According to r²SCAN, rhombohedral Ba₃GeS₄O [R3m] has a volume of 29 Å³/atom. At the HSE12s level, orthorhombic La₂Zn₂GeIn [Amm2] shows a volume of 25 Å³/atom. According to PBEsol, FeSi [Pm-3m] (+1% biaxial strain in the (111) plane) has a volume of 10 Å³/atom. According to rVV10, monoclinic TaNbPt₂S₆Se₂ [Cm] has a volume of 20 Å³/atom. At the PBEsol+D3(BJ) level, tetragonal RbNaMg₂Sb₂ [P4mm] shows a volume of 29 Å³/atom. According to PBEsol, hexagonal YScPt₄Al₂ [P-6m2] has a volume of 17 Å³/atom. Experiment gives RuAl (Pm-3m) a volume of 13.39 Å³/atom (diffraction). At the revTPSS level, CsCl-type RuAl shows a volume of 13 Å³/atom. At the SCAN level, cubic ZrFeRhGa [F-43m] (under 9 GPa pressure) shows a volume of 14 Å³/atom.